DFT-PBEsol gives the (100) surface of γ-Nb4N3 (I4/mmm) (4.4 Å film) a workfunction of 3.3 eV.

DFT-PBE predicts that the (100) facet of ordered PtGe0.5Si0.5 (Pmn21) (5.5 Å thick film) has a mean density of states in a window of roughly ±0.2 eV centred on EF of 0.440 states/eV per atom.

DFT-PBE predicts that the (100) surface of MgZnF4 (P-421m) (9.5 Å film) has an electron affinity (EA) of 4.4 eV.

DFT-PBE gives the (100) facet of AlPb (C2/m) (21.1 Å thick film) a workfunction of 3.8 eV.

In the lab, PtGe (Pnma) shows a formation enthalpy of -91 kJ/mol (by direct synthesis calorimetry). DFT (r2SCAN) gives MnP-type PtGe (Pnma) a formation energy of -0.5 eV atom⁻¹.

DFT-PBEsol gives a neutral Si-on-Ge antisite defect (site 3 of 6) in ordered Ge0.75Si0.25 (P3m1) (32-atom host supercell) a calculated widest band gap in the vicinity of the Fermi level of 0.230 eV and a calculated E_LUMO − E_HOMO of 0.230 eV.

Measurements on Nb6C5 (C2/m) find a = 5.447, b = 9.435, c = 5.447 Å (diffraction, on the paper's own axes). DFT-PBEsol predicts that monoclinic Nb6C5 (C2/m) has a cell parameter a of 5.449 Å, a b-axis lattice constant of 9.416 Å, a length of lattice vector c of 5.435 Å and an angle β between the conventional lattice vectors a and c of 109.6 deg.

EAM (force field) predicts that the (101) facet of Ta2Co (I4/mcm) (5.8 Å thick film) has a surface energy σ of 2.3 J/m^2.